DFT results

[r2SCAN+U] spinel ZnMn2O4 (remark: without LO-TO splitting): top zone-centre optical mode = 670 cm⁻¹ [measured: highest zone-centre phonon 679 cm⁻¹ (tetragonal spinel, ceramic, 300 K, micro-Raman scattering)]
[PET-MAD, harmonic, on a structure that the potential relaxed and DFT didn't] Pt1 Se2 (P-3m1) (remark: without LO-TO splitting): top zone-centre optical mode = 222 cm⁻¹
[HSE06+D3] hübnerite (MnWO4) (remark: D3 may have made this false; without LO-TO splitting): top zone-centre optical mode = 911 cm⁻¹ [measured: highest zone-centre phonon 885 cm⁻¹ (wolframite, highest Raman-active mode (Ag); infrared modes not listed, Raman spectroscopy)]
[r2SCAN+U] K1 O10 V4 (Cmcm) (remark: without LO-TO splitting): top zone-centre optical mode = 1078 cm⁻¹
[HSE06+D3] gamma-CuI (remark: without LO-TO splitting): top zone-centre optical mode = 146 cm⁻¹ [measured: highest zone-centre phonon 133.3 cm⁻¹ (zinc blende (gamma), single crystal, 10 K, first-order Raman scattering)]
[DFT (PBE)] YBCO (Ba2YCu3O7) (remark: without LO-TO splitting): top zone-centre optical mode = 551 cm⁻¹
[r2SCAN+D4] rock-salt MnO (Fm-3m) (remark: without LO-TO splitting): top zone-centre optical mode = 239 cm⁻¹ [measured: highest zone-centre phonon 292 cm⁻¹ (antiferromagnetic, rhombohedrally distorted rocksalt, single crystal, 5 K, far-infrared reflectivity)]
[revTPSS] tetragonal AgGaS2 (remark: without LO-TO splitting): top zone-centre optical mode = 349 cm⁻¹ [measured: highest zone-centre phonon 368.3 cm⁻¹ (E(TO) mode)]
[r2SCAN0] T′-phase Nd2CuO4 (remark: without LO-TO splitting): top zone-centre optical mode = 536 cm⁻¹ [measured: highest zone-centre phonon 510 cm⁻¹ (single crystal, 300 K, infrared reflectance)]
[B3LYP] AgAuTe4 (P2/c) (remark: without LO-TO splitting): top zone-centre optical mode = 172 cm⁻¹ [measured: highest zone-centre phonon 158 cm⁻¹ (300 K, polarized Raman)]
[optB86b-vdW] 1T-TiSe2 (remark: without LO-TO splitting): top zone-centre optical mode = 297 cm⁻¹
[rVV10] Fe1 Mo2 O8 Rb1 (P-3m1) (remark: without LO-TO splitting): top zone-centre optical mode = 914 cm⁻¹
[AM05] cubic PbF2 (remark: without LO-TO splitting): top zone-centre optical mode = 242 cm⁻¹ [measured: highest zone-centre phonon 257 cm⁻¹ (300 K, Raman scattering)]
[PBEsol, harmonic, on the crystal relaxed again in that] rhombohedral Bi2Te3 (R-3m) (remark: without LO-TO splitting): top zone-centre optical mode = 139 cm⁻¹ [measured: highest zone-centre phonon 133 cm⁻¹ (rhombohedral, 300 K, Raman)]
[revPBE] Ta4AlC3 MAX phase (remark: without LO-TO splitting): top zone-centre optical mode = 663 cm⁻¹ [measured: highest zone-centre phonon 685 cm⁻¹ (α, highest Raman-active mode, E1g, Raman spectroscopy)]
[PET-OMat, harmonic, on a structure that the potential relaxed and DFT didn't] N1 Ti1 (remark: without LO-TO splitting): top zone-centre optical mode = 487 cm⁻¹